HSEsol run on Co3N (P6322, #182), +1.6% biaxial strain in the (10-10) plane, other dimensions held finished: calculated bandgap = 0.00 eV
DFT-r2SCAN run on ScSiGeTaO8 (I-4m2, #119), +2.4% biaxial strain in the (001) plane finished: lattice strain Δd/d0 of the (001) planes = -1.415 %
HSE06+D3 run on CB4Cl6O (R3m), at 1 GPa finished: unit cell dimension a = 10.81 Å, unit-cell parameter c = 7.323 Å, density = 1.909 g/cm3, average distance from each atom to its closest neighbor = 1.609 Å, distance from carbon to the closest atom in its first coordination shell = 1.131 Å, longest center-to-vertex distance in the C coordination polyhedron = 1.131 Å [experiment: CB4Cl6O (R3m) at ambient pressure: a = 11.15, c = 7.586 Å (292 K, diffraction)]
rSCAN run on BaLa2FeO6 (R-3, #148) finished: electron band mass = 2.15 m₀
SevenNet-l3i5 (machine-learned potential) run on CrAl12 (Im-3) finished: G_VRH = 31.20 GPa, polycrystalline Young's modulus (Hill) = 84.18 GPa, elastic stiffness coefficient c11 = 130.4 GPa, elastic stiffness coefficient c12 = 73.97 GPa, elastic stiffness coefficient c44 = 33.38 GPa, Poisson's ratio νH in the Hill approximation = 0.349
MACE-MPA-0 (machine-learned potential) run on Y2AgCd (P4/mmm, #123), +3.6% biaxial strain in the (001) plane finished: volume per atom = 26.1 Å^3/atom
MACE-MPA-0 (machine-learned potential) run on Cd2GeSe4 (Fmm2, #42) finished: volume per atom = 30.0 Å^3/atom
OFR2 run on Mg4Co8Al3Si (Pm-3m, #221) (remark: doubtful: it includes the strain energy of another functional's geometry) finished: formation energy per atom = -0.22 eV per atom
DFT (LDA) run on fcc Ni, -0.75% uniaxial strain along [111] finished: calculated bandgap = 0.00 eV [experiment: unstrained Ni (Fm-3m): band gap 0 eV (a metal, no gap)]
DFT-r2SCAN run on SnO2 (Fd-3m, #227), +4.5% shear strain between [110] and [001] finished: calculated Eg^dir = 2.430 eV [experiment: unstrained SnO2 (P42/mnm): band gap 3.62 eV (300 K)]
SCAN run on Hf4Co2Cu (R-3m, #166), +2.4% uniaxial strain along [0001] finished: calculated bandgap = 0.00 eV
DFT-r2SCAN run on BaSiF (R-3m, #166) (remark: doubtful: the gap is so narrow that the bands may be crossed or inverted) finished: calculated bandgap = 0.11 eV